First-principles data

formula & space group & system & functional & remark & result & observed \\
\hline
bismuth telluride & - & sheet, bilayer, parallel stacking, Te above subsurface Te & RPBE+D3 & - & CBM depth below vacuum 4.38 eV & - \\
manganese bismuth telluride MnBi$_{2}$Te$_{4}$ & - & sheet, parallel-stacked bilayer, Te on top of Te & PBE+D3(BJ) & - & CBM depth below vacuum 4.05 eV & - \\
ordered ZrS$_{1.5}$Te$_{0.5}$ & C2 & - & PBEsol & - & ΔE$_{f}$ -1.00 eV atom⁻¹ & - \\
ZnCdSeS & P3m1 & - & PBEsol & - & ΔE$_{f}$ -0.62 eV atom⁻¹ & - \\
Sc2TaNbO8 & Cmmm & 1 + 1 superlattice & r2SCAN & - & computed band gap E$_{g}$ 2.72 eV & - \\
bismuth(III) selenide & - & sheet, two monolayers stacked with a 180° twist, selenium above selenium & PBE+D3(BJ) & - & computed band gap E$_{g}$ 0.68 eV & - \\
PtClBr & - & sheet, 180°-twisted bilayer, Br-on-Pt stacking & PBE+D3(BJ) & doubtful & work function φ 5.22 eV & - \\
SnO2 & - & sheet, two layers, turned 180°, O over Sn & HSEsol & doubtful & ionization energy 9.53 eV & - \\
intermetallic YAgMg & P6$_{3}$/mmc & - & vdW-DF-cx & - & computed band gap E$_{g}$ 0.00 eV & - \\
niobium disulfide & - & sheet & rVV10 & - & ΔE$_{f}$ -1.04 eV atom⁻¹ & - \\
intermetallic NiAgCu$_{2}$Al$_{2}$ & P4mm & 1:1 superlattice & MACE-MPA-0 (machine-learned potential) & - & Hill shear modulus 33.65 GPa; Young's modulus (Voigt–Reuss–Hill average) 92.00 GPa; ν (Hill average) 0.367 & - \\
Ni3SeS & R3 & 1 + 1 superlattice & PET-OMat-S (machine-learned potential) & - & Hill shear modulus 46.58 GPa; Young's modulus (Voigt–Reuss–Hill average) 123.4 GPa; frequency of the highest optical mode at Γ in the computed cell 313.7 cm-1; ν (Hill average) 0.325; longitudinal wave speed c$_{L}$ in a polycrystal 5.168 km/s; polycrystalline shear wave velocity 2.634 km/s & - \\
WSiC2 & I-42d & - & PET-OMAD-S (machine-learned potential) & - & ΔE$_{f}$ 0.43 eV atom⁻¹ & - \\
SbBiSeTe2 & - & sheet & PBE+D3 & - & ΔE$_{f}$ -0.17 eV atom⁻¹ & - \\
AlGaScInO$_{6}$ & R3 & 1:1 superlattice & PBEsol & - & cell volume per atom 10.7 Å³ per atom & - \\
SnCsIClBr & Pmm2 & 2:2 superlattice & r2SCAN & - & electron effective mass 0.22 m0 & - \\
PtPdTi$_{2}$GeSi & P-4m2 & 2:2 superlattice & LDA & doubtful & electron effective mass 0.52 m0 & - \\
GaInSSe & - & sheet, 180°-twisted bilayer with Se in the hollow position & HSE06@PBE & doubtful & ionization energy 6.28 eV & - \\
cubic molybdenum(VI) oxide & - & - & PBE & - & ΔE$_{f}$ -1.89 eV atom⁻¹ & MoO3 (orthorhombic, Pnma): formation enthalpy = -745 kJ/mol (298 K) \\
indium monotelluride & - & sheet, 180°-twisted bilayer with Te in the hollow position & PBEsol & - & computed band gap E$_{g}$ 0.89 eV & - \\
hafnium vanadium oxide HfVO$_{4}$ & Cmmm & 1:1 superlattice & PBEsol & - & net magnetic moment μ 0.17 Bohr magnetons per atom & - \\
strontium europium silicide SrEuSi$_{4}$ & I-4m2 & - & r2SCAN & - & cell volume per atom 21.7 Å³ per atom & - \\
PtNiSe2 & - & sheet, two layers, parallel, Se over Ni & PBE+D3(BJ) & - & average DOS within approximately ±0.2 eV of the Fermi level 0.628 states/eV per atom; bilayer E$_{bind}$ per unit area 0.629 J/m2 & - \\
indium monosulfide & - & sheet & SevenNet-0+D3(BJ) (machine-learned potential) & - & ΔE$_{f}$ -0.54 eV atom⁻¹ & - \\
GdScO3 & P3m1 & 1 + 1 superlattice & r2SCAN & - & net magnetic moment μ 1.40 Bohr magnetons per atom & - \\
vanadium ditelluride & - & sheet, parallel-stacked bilayer, Te on top of Te & LDA & - & work function φ 5.23 eV & - \\
NbYN$_{2}$S & P-6m2 & - & PBEsol & - & length of lattice vector a 3.641 Å; cell length c 12.65 Å; ρ 5.530 g/cc; average nearest-neighbor distance 2.185 Å; average distance between S and its 6 nearest neighbours 2.801 Å & - \\
2H-gallium phosphide & - & - & PW91 & - & cell volume per atom 21.2 Å³ per atom & GaP (F-43m): volume = 20.24 Å³/atom (diffraction) \\
ZrSnSe2S2 & Pm & 1 + 1 superlattice & LDA & - & average DOS within approximately ±0.4 eV of the Fermi level 0.208 states/eV per atom & - \\
sodium bismuth selenide NaBiSe$_{2}$ & P3m1 & - & r2SCAN & doubtful & electron effective mass 0.53 m0 & - \\
WSeTe & - & sheet & PW91 & doubtful & ionization energy 5.23 eV & - \\
ordered Ta$_{0.5}$Nb$_{0.5}$N & Pmm2 & - & PBE & - & average DOS within approximately ±0.4 eV of the Fermi level 0.089 states/eV per atom & - \\